DFT results

DFT-LDA predicts that NiPtF6 (R-3) (biaxial ε∥ = -0.75%, (0001) plane) has a net moment of 0.25 μB/atom. In the lab, unstrained NiPtF6 (LiSbF6 type, R-3) shows a saturation moment per atom of 0.136 μB (4.2 K, magnetization vs 1/H). r²SCAN gives ThO2 (P42/mnm) an energy relative to the fluorite structure of 229.9 meV/atom. RPBE predicts that Sr2Ti2Sb2OF2 (I4/mmm) (+1.5% (001) biaxial strain, out-of-plane dimension fixed) has a calculated band gap of 0.00 eV. GGA-PBEsol predicts that PdPt3SiGe3 (Pm) (biaxial ε∥ = +0.8%, (010) plane) has a lattice constant a of 5.738 Å, a lattice constant b of 3.608 Å, a lattice constant c of 6.144 Å, a density of 12.24 g/cm³, a mean distance to the nearest neighbour of 2.477 Å and a shortest distance from Pd to its first shell of neighbours of 2.494 Å. GGA-PBEsol predicts that hexagonal La2O3 (biaxial ε∥ = +2.25%, (0001) plane) has a volume of 16.2 Å³/atom. In the lab, unstrained La2O3 (Ia-3) shows a volume of 18.62 Å³/atom (diffraction). r2SCAN+rVV10 predicts that In6AlAs7 (I-4m2) has a mean electron mass of 0.03 m_e. PBE+U gives Sr2TiSnO6 (P4/mmm) a mean electron mass of 0.32 m_e. optB88-vdW predicts that W2Se3Te (P3m1) (biaxial ε∥ = +0.5%, (0001) plane) has a calculated smallest direct gap of 0.916 eV. GGA-PBEsol predicts that AlN ([1-100]–[0001] shear strain: +3.38%) has a lowest optical phonon at the zone centre (negative if imaginary) of 235.0 cm⁻¹, a mean electronic relative permittivity of 4.571 and a long-wavelength refractive index (mean over directions) of 2.138. Experimentally, unstrained AlN (P63mc) has an electronic permittivity of 4.6 and a refractive index of 2.15 (infrared). PET-OMAD-S+D3(BJ) (machine-learned potential) predicts that In2AlGaO6 (R3) (+2.4% biaxial strain in the (0001) plane) has an energy relative to the unstrained cell of 15.25 meV/atom and a mean in-plane stress, positive in tension of 9.230 GPa. DFT-LDA predicts that Ta3Sn (Pm-3n) has a density of states within about 0.2 eV of the Fermi level of 1.241 states/eV per atom. PBE+D3(BJ) gives InGaSSe (Pm) (+1.5% axial strain in the [100] direction) a volume of 25.5 Å³/atom. Buckingham (force field) gives fluorite TiO2 (Fm-3m) (at 7.5 GPa) a volume of 9.0 Å³/atom. Experimentally, TiO2 (P42/mnm) at ambient pressure has a volume of 10.39 Å³/atom (diffraction). optB88-vdW predicts that CuSbPCl (P3m1) has a volume of 21.7 Å³/atom. PBE+D3(BJ) predicts that NbSTe (R3m) has a volume of 21.7 Å³/atom. DFT-LDA predicts that Ge2Sb2Se2Te3 (Cm) (biaxial ε∥ = +3%, (001) plane) has a volume of 29.7 Å³/atom. HSE gives Rb2Pd3S4 (Fddd) a calculated smallest direct gap of 2.547 eV. PET-MAD-S 1.6 (machine-learned potential) predicts that MoCoNiCu (I-4m2) ([110]–[001] shear strain: +1.5%) has an energy relative to the unstrained cell of 0.914 meV/atom and a shear stress of 1.711 GPa. GGA-PBE predicts that Ti5Nb (Pmm2) (biaxial ε∥ = -3%, (001) plane) has a density of states within about 0.2 eV of the Fermi level of 1.159 states/eV per atom, an energy relative to the unstrained cell of 22.45 meV/atom and a mean in-plane stress, positive in tension of -7.175 GPa. rigid-ion Morse (force field) predicts that Li2SrSiO4 (P3121) (pressure: 5 GPa) has a volume of 11.1 Å³/atom. HSE gives Li2Nb4O11 (C2/m) (pressure: 6 GPa) a calculated band gap of 4.08 eV. DFT-LDA gives Cu2NI (I-4m2) (pressure: 4 GPa) a lattice constant a of 3.506 Å, a lattice constant c of 11.73 Å, a density of 6.173 g/cm³, a mean distance to the nearest neighbour of 1.982 Å, a shortest distance from I to its first shell of neighbours of 2.534 Å and a longest distance from I to its first shell of neighbours of 2.534 Å. BLYP predicts that Ti2AlN MAX phase (biaxial ε∥ = -2%, (0001) plane) has a density of states within about 0.2 eV of the Fermi level of 0.460 states/eV per atom. rev-vdW-DF2 predicts that Hg2SSe (Amm2) has a density of 8.931 g/cm³, a mean distance to the nearest neighbour of 2.694 Å, a lattice constant a of 3.843 Å, a lattice constant b of 3.752 Å, a lattice constant c of 13.21 Å and a mean distance from the Hg site to its 5 nearest neighbours of 2.805 Å. DFT-LDA predicts that IrMn (P4/mmm) (biaxial ε∥ = -1.2%, (001) plane) has a density of states within about 0.4 eV of the Fermi level of 1.044 states/eV per atom, a largest spin moment on one atom of 1.255 μB, an energy relative to the unstrained cell of 6.490 meV/atom and a mean in-plane stress, positive in tension of -6.932 GPa. GGA-PBEsol predicts that w-BN (P63mc) (biaxial ε∥ = +2%, (11-20) plane) has a volume of 6.1 Å³/atom. In the lab, unstrained BN (F-43m) shows a volume of 5.91 Å³/atom (diffraction). GGA-PBE gives D022 MoAl3 a density of states within about 0.2 eV of the Fermi level of 0.785 states/eV per atom, a mean Fermi velocity of 3.027 10⁵ m/s, an elastic constant C11 of 159.3 GPa, an elastic constant C12 of 178.8 GPa, an elastic constant C13 of 79.68 GPa and an elastic constant C33 of 255.8 GPa. PBE+D3(BJ) predicts that In4TeSeS2 (P3m1) has a shear modulus (Hill average) of 14.54 GPa, a Young's modulus (Hill average) of 37.05 GPa, an elastic constant C11 of 62.86 GPa, an elastic constant C12 of 20.98 GPa and an elastic constant C13 of 14.10 GPa. AM05 predicts that C15 CaAl2 (Fd-3m) has a density of states within about 0.2 eV of the Fermi level of 0.454 states/eV per atom. GGA-PBE gives HfTa2C3 (P-3m1) (biaxial ε∥ = -1.2%, (0001) plane) a strain normal to the (0001) plane of 0.824 %. GGA-PBEsol predicts that Rb2TeCl3I3 (R3m) (remark: doubtful) has a hole mass (harmonic mean over directions) of 1.584 m_e. GGA-PBE predicts that Pt2Si (P63/mmc) (pressure: 10 GPa) has a volume of 14.4 Å³/atom. In experiments on Pt2Si (I4/mmm) at ambient pressure, the volume is 15.49 Å³/atom (diffraction).